[HSE06] SnCeMg (I4/mmm), under biaxial strain of +3% in the (100) plane, other dimensions fixed: density of states within about 0.2 eV of the Fermi level = 0.327 states/eV per atom, spin polarisation near the Fermi level = 15.43 %, largest spin moment on one atom = 1.049 μB, energy relative to the unstrained cell = 18.10 meV/atom, mean in-plane stress, positive in tension = 3.268 GPa [experiment: unstrained SnCeMg (Pnma): ordered moment 1.45 μB (for Ce, 2 K, neutron powder diffraction)]
[LDA] NbTa5 (Cmmm): density of states within about 0.2 eV of the Fermi level = 1.384 states/eV per atom
[r2SCAN+SOC] Mo4NbTi (P-3m1): density of states within about 0.2 eV of the Fermi level = 0.747 states/eV per atom
[HSE06] NbPt2 (Immm), +1% uniaxial strain along [010]: density of states within about 0.2 eV of the Fermi level = 0.412 states/eV per atom, mean Fermi velocity = 8.002 10⁵ m/s, energy relative to the unstrained cell = 0.911 meV/atom, uniaxial stress, positive in tension = 2.095 GPa
[HSE06] PbSiGe2 (C2/m): density of states within about 0.2 eV of the Fermi level = 0.025 states/eV per atom
[r2SCAN] RuSrBa2Se6 (I4/m): density of states within about 0.2 eV of the Fermi level = 0.462 states/eV per atom, spin polarisation near the Fermi level = -60.07 %, largest spin moment on one atom = 0.945 μB
[PBEsol] FeReB2 (Amm2), lattice parameters set to MnFeB2 values: density of states within about 0.2 eV of the Fermi level = 0.767 states/eV per atom, mean Fermi velocity = 2.755 10⁵ m/s, spin polarisation near the Fermi level = -35.01 %, largest spin moment on one atom = 0.924 μB
[r2SCAN] ZrTaHfSi6 (P2): density of states within about 0.2 eV of the Fermi level = 0.251 states/eV per atom
[LDA] SnInAuPd2 (P3m1): density of states within about 0.2 eV of the Fermi level = 0.425 states/eV per atom
[LDA] AlRuSc2 (Fm-3m): density of states within about 0.2 eV of the Fermi level = 0.537 states/eV per atom, mean Fermi velocity = 4.759 10⁵ m/s
[r2SCAN+rVV10] Zn5Au (P-62m), under biaxial strain of -1.5% in the (0001) plane, other dimensions fixed: density of states within about 0.2 eV of the Fermi level = 0.162 states/eV per atom, energy relative to the unstrained cell = 5.882 meV/atom, mean in-plane stress, positive in tension = -4.521 GPa
[r2SCAN+SOC] Ag4HfMg (Cmmm), external pressure of 6 GPa: density of states within about 0.2 eV of the Fermi level = 0.360 states/eV per atom
[HSE06] NiRuW2 (I4/mmm): density of states within about 0.2 eV of the Fermi level = 0.339 states/eV per atom, mean Fermi velocity = 8.528 10⁵ m/s
[HSE06] Ti2SiGe (Cmmm): density of states within about 0.2 eV of the Fermi level = 0.414 states/eV per atom, mean Fermi velocity = 4.152 10⁵ m/s
[PBEsol] GaGe (Cm): density of states within about 0.2 eV of the Fermi level = 0.241 states/eV per atom, mean Fermi velocity = 9.734 10⁵ m/s
[r2SCAN-L] VW3CN (Imm2), -1.5% (010) biaxial strain: density of states within about 0.2 eV of the Fermi level = 0.392 states/eV per atom
[HLE17] SbAl2B2As5 (R3m): density of states within about 0.2 eV of the Fermi level = 0.388 states/eV per atom
[PBEsol+U+SOC] Ag2LaSi2 (I4/mmm): density of states within about 0.2 eV of the Fermi level = 0.259 states/eV per atom
[SG4] MoRu3Ge2 (P4/mmm): density of states within about 0.2 eV of the Fermi level = 0.546 states/eV per atom, shear modulus (Hill average) = 115.1 GPa, Young's modulus (Hill average) = 302.2 GPa, elastic constant C11 = 457.0 GPa, elastic constant C12 = 140.2 GPa, elastic constant C13 = 206.0 GPa
[r2SCAN+SOC] Mg2Y2Au2AgZn (P-4m2), on the lattice of Mg2Sc2Au2AgZn: density of states within about 0.2 eV of the Fermi level = 0.485 states/eV per atom
[LDA] SnAg2BeTe4 (I-42m), under +2.25% shear between [100] and [001]: density of states within about 0.2 eV of the Fermi level = 0.204 states/eV per atom
[HSE06] WInO4 (Cmmm), +1% biaxial strain in the (001) plane (remark: doubtful: the k-mesh, or the interpolation on it, may be too coarse): density of states within about 0.2 eV of the Fermi level = 0.087 states/eV per atom
[vdW-DF2] La2IrNi (R3m): density of states within about 0.2 eV of the Fermi level = 1.214 states/eV per atom
[r2SCAN+SOC] Hf4SiC2As (P-6m2): density of states within about 0.2 eV of the Fermi level = 0.335 states/eV per atom